Al₃Ga₃P₄As₂ (Pmm2), +2% uniaxial strain along [010] by SevenNet-l3i5 (machine-learned potential) => cell volume per atom 22 A^3/atom
Ce₂BeAs₂Te (P6̄m2) by DFT-PBEsol => cell volume per atom 31 A^3/atom
HgS (P63mc) by Stillinger-Weber (force field) => cell volume per atom 25 A^3/atom; vs measured: HgS (F-43m): volume 25.05 Å³/atom (diffraction)
In₃BAs₄ (Cm) by PET-MAD-S 1.6 (machine-learned potential) => cell volume per atom 24 A^3/atom
Zr4Hf3N7 (C2/m), +1% biaxial strain in the (001) plane by DFT (r2SCAN) => cell volume per atom 12 A^3/atom
GeSi₃C₃Sn (P3m1) by rev-vdW-DF2 => cell volume per atom 14 A^3/atom
MnMg₄O₅ (R3̄m) by MACE-MPA-0 (machine-learned potential) => cell volume per atom 10 A^3/atom
AlGa₂InAs₄ (Cm) by DFT-PBEsol => cell volume per atom 24 A^3/atom
Hf₃Si₃N₈ (Pm) by DFT-PBE => cell volume per atom 13 A^3/atom
CoZnO2 (R-3m), started as R-3m by DFT (LDA) => cell volume per atom 9 A^3/atom
WReS₂Se₂ (P6̄m2), +2% uniaxial strain along [1-100] by PBE+D3(BJ) => cell volume per atom 18 A^3/atom
ZnMg₆S₇ (R3̄m), -0.75% uniaxial strain along [0001] by MACE-MPA-0 (machine-learned potential) => cell volume per atom 18 A^3/atom
Mg₄GeSiO₈ (P3m1), +0.8% uniaxial strain along [0001] by PET-MAD-S 1.6 (machine-learned potential) => cell volume per atom 11 A^3/atom
Sn2Ge5Si (Pm), +3% uniaxial strain along [100] by DFT-PBE => cell volume per atom 27 A^3/atom
silver telluride (F4̄3m), at 1 GPa by PET-MAD-S 1.6 (machine-learned potential) => cell volume per atom 24 A^3/atom; vs measured: Ag2Te (P21/c) at ambient pressure: volume 22.58 Å³/atom (295 K, diffraction)
NbTaC (P2/m), +0.5% biaxial strain in the (001) plane by DFT-PBEsol => cell volume per atom 14 A^3/atom